Calculated properties

Al5 Mo1 Rh1 W1 (P4/mmm, No. 123) by PBE → calculated band gap Eg 0.00 eV
wolframite indium orthotantalate by LDA → calculated band gap Eg 3.72 eV
Al2 Ba1 Si2 (I4/mmm, No. 139) by PBEsol → calculated band gap Eg 0.00 eV
alpha-diplatinum silicide, pressure: 4 GPa by PBE → calculated band gap Eg 0.00 eV
L12 Ni3Ge (Pm-3m, No. 221), +0.8% strain applied along the [111] axis by LDA → calculated band gap Eg 0.00 eV
zinc-blende aluminium arsenide, under uniaxial strain of -3.6% in the [110] direction, other dimensions fixed by PBEsol → calculated band gap Eg 1.03 eV [experiment: unstrained AlAs (F-43m): band gap 2.16 eV]
Li2O (dilithium oxide) (Fm-3m, No. 225), ε_biax = -3% in the (001) plane by HSE06@PBE → calculated band gap Eg 6.71 eV [experiment: unstrained Li2O (Fm-3m): optical gap 6.6 eV (optical absorption)]
zinc-blende beryllium selenide by HSE06 → calculated band gap Eg 3.48 eV [experiment: band gap 4.2 eV]
MgTe (magnesium telluride) (F-43m, No. 216) by PBE+D3 → calculated band gap Eg 2.59 eV [experiment: band gap 3.6 eV]
Al1 Ta1 (P4/mmm, No. 123) by r2SCAN → calculated band gap Eg 0.00 eV [experiment: Al1 Ta1 (phase not stated): band gap 0 eV (metallic, no gap)]
zinc-blende gallium monoarsenide (F-43m, No. 216), pressure: 2 GPa by r2SCAN → calculated band gap Eg 1.17 eV [experiment: GaAs (cubic, F-43m) at ambient pressure: band gap 1.42 eV (direct)]
AuIn2 (Fm-3m), +1% uniaxial strain along [001], other dimensions held by PBE+D3(BJ) → calculated band gap Eg 0.00 eV [experiment: unstrained AuIn2 (Fm-3m): band gap 0 eV (a metal, no gap)]
Ga2AlN3 (I-4m2), +1% biaxial strain in the (001) plane by HSE06 → calculated band gap Eg 3.72 eV [experiment: Ga2AlN3 (alloy, P63mc): band gap 4.09 eV (film, photoluminescence peak)]
As1 K1 Zn1 (P63/mmc, No. 194), +0.5% strain applied along the [0001] axis by PBE → calculated band gap Eg 0.44 eV
Al1 Ru1 Ta2 (I4/mmm, No. 139) by PBEsol → calculated band gap Eg 0.00 eV
GeSi3 (Fmm2), +1% uniaxial strain along [100] by PBEsol (remark: doubtful: the gap is so narrow that the bands may be crossed or inverted) → calculated band gap Eg 0.04 eV
Si1 W1 (P-6m2, No. 187) by AM05 → calculated band gap Eg 0.00 eV
BN (P-6m2) by HSE06 → calculated band gap Eg 0.00 eV [experiment: BN (h-BN, P63/mmc): band gap 6.1 eV]
Li3As (P63/mmc), +2% uniaxial strain along [0001] by mBJ → calculated band gap Eg 1.36 eV
K4CdP2 (R-3m) by PBE0@PBE → calculated band gap Eg 2.12 eV
Mg1 Se2 Zn1 (P3m1, No. 156) by MS2 → calculated band gap Eg 2.10 eV
B2 P1 Sb1 (R3m, No. 160), ε_biax = +1% in the (0001) plane by HSE06@PBE → calculated band gap Eg 1.03 eV
Al1 In1 N2 (R3m, No. 160), ε_biax = +1% in the (0001) plane by PBE0@PBE → calculated band gap Eg 2.53 eV [experiment: Al0.5In0.5N (alloy, wurtzite, P63mc): optical gap 2.56 eV (film, sputtered on sapphire, degenerate n-type 10^20-10^21 cm-3, Burstein-Moss shifted)]
rhombohedral germanium(II) telluride, ε_biax = -0.75% in the (0001) plane by PBEsol → calculated band gap Eg 0.26 eV [experiment: unstrained GeTe (distorted rock salt, R3m): band gap 0.6 eV]
zinc-blende cadmium(II) telluride (F-43m, No. 216), under biaxial strain of +1.5% in the (001) plane, other dimensions fixed by GW (G0W0@PBE) → calculated band gap Eg 1.24 eV [experiment: unstrained CdTe (F-43m): band gap 1.44 eV]
rorisite (CaFCl), under biaxial strain of +3% in the (001) plane, other dimensions fixed by PBEsol → calculated band gap Eg 5.59 eV
Be1 S2 Zn1 (P-4m2, No. 115), +1% strain applied along the [100] axis by r2SCAN0 → calculated band gap Eg 5.03 eV
rhombohedral tetraaluminium tricarbide by PBEsol → calculated band gap Eg 1.24 eV [experiment: band gap 3.0 eV (approximate value)]
Si5 Sn1 (I-4m2, No. 119), under biaxial strain of +3% in the (001) plane, other dimensions fixed by LAK → calculated band gap Eg 0.81 eV
Ru2 W1 (I4/mmm, No. 139) by PBEsol+SOC → calculated band gap Eg 0.00 eV
LaSe (Fm-3m), on the lattice of LaSb by LDA → calculated band gap Eg 0.00 eV [experiment: unstrained LaSe (NaCl type, Fm-3m): band gap 0 eV (a metal, no gap)]
rock-salt strontium monoselenide (Fm-3m, No. 225), -0.8% strain applied along the [110] axis by LDA → calculated band gap Eg 2.12 eV [experiment: unstrained SrSe (Fm-3m): band gap 3.81 eV (single crystal, optical spectra)]